Computed values

- ordered Si0.25Ge0.75 (space group P-4m2, #115), +1.2% biaxial strain in the (001) plane: DFT-PBEsol lattice strain perpendicular to the (001) planes -0.968 %
- Ba3SiS (space group P3m1, #156), at 2 GPa: DFT-PBEsol (remark: doubtful) c 8.120 angstrom, avg. 1NN shell distance (Ba site) 3.466 angstrom
- titania (TiO2) (space group Fm-3m, #225), on the lattice of HfO2: DFT-PBEsol Poisson's ratio (Voigt–Reuss–Hill average) 0.348; vs measured: unstrained TiO2 (rutile, P42/mnm): Poisson's ratio 0.28
- Cu3KS2 (space group C2/m, #12): DFT-PBEsol lattice parameter a 14.37 angstrom, lattice constant b 3.828 angstrom, c 8.157 angstrom, crystal density 4.726 g/cm^3, mean NN distance 2.401 angstrom, lattice angle β of the conventional cell 113.0 deg; vs measured: a = 14.773, b = 3.946, c = 8.182 Å (single crystal, X-ray diffraction, on the paper's own axes), density 4.46 g/cm³ (CsAg3S2 type, X-ray density, X-ray diffraction)